* C2 Mo1 Sc1 [P6_3/mmc]: PBEsol+DMFT calculated band gap 0.00 eV
* F4 H2 K1 Rb1 [I422], under 2 GPa pressure: DFT-PBEsol lowest optical phonon at the zone centre (negative if imaginary) 76.56 cm⁻¹, mean electronic relative permittivity 2.019, long-wavelength refractive index (mean over directions) 1.421, birefringence (extraordinary less ordinary index) -0.018
* MgCd5Se6 [P3m1]: DFT-r2SCAN density 5.158 g/cm³, mean distance to the nearest neighbour 2.635 Å, lattice constant a 4.321 Å, lattice constant c 21.11 Å, mean distance from the Se site to its 4 nearest neighbours 2.644 Å
* Al3 Co1 Ge2 Sc3 [P-62m], biaxially strained by +0.5% in the (10-10) plane: DFT-PBEsol volume 16.6 Å³/atom
* Ba1 Li4 Pt2 [I4/mmm], at the lattice parameters of BaPt2Au4: SCAN density of states within about 0.2 eV of the Fermi level 0.588 states/eV per atom
* Cd1 S2 Zn1 [R3m], +4.5% shear deformation between [0001] and [11-20]: DFT-HSE06 calculated band gap 2.35 eV
* Cu1 In1 S2 [Pmn2_1]: DFT-HSE06 calculated smallest direct gap 0.222 eV; vs measured: Cu1 In1 S2 (chalcopyrite, I-42d): band gap = 1.55 eV (single crystal, 4.2 K, photoluminescence)
* B2AsSb [R3m]: DFT-r2SCAN volume 15.9 Å³/atom
* Ir5 Ni1 [P4/mmm], biaxially strained by +1% in the (110) plane: DFT-HSE06 calculated band gap 0.00 eV
* Ba4 Ge3 O12 Sn1 [P1]: DFT-HSE06 calculated band gap 4.70 eV
* KCuO [I4/mmm], -1.5% biaxial strain in the (001) plane: DFT-PBEsol lowest optical phonon at the zone centre (negative if imaginary) 55.95 cm⁻¹
* As1 Bi2 In4 P1 [I-4], biaxially strained by +0.75% in the (001) plane: PET-MAD-S 1.6 (machine-learned potential) energy relative to the unstrained cell 0.675 meV/atom, mean in-plane stress, positive in tension 0.446 GPa